Calculated properties

Y2Mo4O15 [P21/c], on the r2SCAN structure | G₀W₀@HSE06 | calculated smallest direct gap: 6.18 eV
CaCu5-type LaNi5 [P6/mmm] | B3LYP | atomic volume: 15.0 Å³/atom; vs observed: volume = 14.42 Å³/atom (diffraction)
spinel MnFe2O4 [Fd-3m] | r²SCAN+U | a: 8.532 Å; vs observed: a = 8.51 Å
zinc-blende CdS [F-43m] | r²SCAN+rVV10 | orientation-averaged shear modulus G: 16.1 GPa | orientation-averaged Young's modulus: 44.4 GPa | Poisson coefficient ν in the isotropic approximation: 0.383 | elastic constant C11: 74.3 GPa | elastic constant C12: 57.4 GPa | elastic constant C13: 57.4 GPa; vs observed: CdS (P63mc): Young's modulus = 45 GPa; CdS (hexagonal, P63mc): shear modulus = 15 GPa (293 K, polycrystal average from single-crystal data), Poisson's ratio = 0.38 (293 K, polycrystal average from single-crystal data)
TbScO3 [Pnma] | RPBE | atomic volume: 12.9 Å³/atom; vs observed: volume = 12.39 Å³/atom (diffraction)
AlSb [F-43m] | DFT-PBE | E_form: -0.17 eV/atom; vs observed: formation enthalpy = -50.4 kJ/mol
Ba₃Ta₂Se₉ [P2₁/c] | r²SCAN+D3 | a: 7.363 Å | unit-cell edge length b: 12.405 Å | unit-cell edge length c: 17.609 Å | lattice angle β: 97.37 deg; vs observed: a = 7.358, b = 12.374, c = 17.593 Å (monoclinic Ba3TM2Se9 type, 273 K, single-crystal XRD, on the paper's own axes)
Mg₃Cd [P6₃/mmc] | r²SCAN+D3 | atomic volume: 20.8 Å³/atom